DFT results

Calculations on RbKSiS₃ (space group C2/m) with HSE06 hybrid DFT yield an average volume per atom of 29.3 Å³/atom.

With r²SCANh, we obtain for Hg₇Zn₂₄SnS₃₂ (space group Cm) an average volume per atom of 21.1 Å³/atom.

Calculations on Sn6GeO8 (space group P63mc) with r2SCAN meta-GGA yield an average volume per atom of 19.3 Å³/atom.

Calculations on Ba₈MgSn₇O₁₆ (space group Cm) with r²SCANh yield an average volume per atom of 19.9 Å³/atom.

With r²SCAN+rVV10, we obtain for NaMo₃Se₃ (space group P6₃/m) an average volume per atom of 20.7 Å³/atom.

With HSE06 hybrid DFT, we obtain for Ba3Zn3(TeO6)(PO4)2 (space group P321) an average volume per atom of 14.5 Å³/atom. As measured, it has a volume of 14.28 Å³/atom (293 K, diffraction).

With r²SCAN+D4, we obtain for ordered Ta₀.₅Nb₀.₅S₂ (space group Pm) an average volume per atom of 20.0 Å³/atom.

Calculations on Y₃Pd₇As₄ (space group C2/m) with r2SCAN meta-GGA yield an average volume per atom of 17.8 Å³/atom.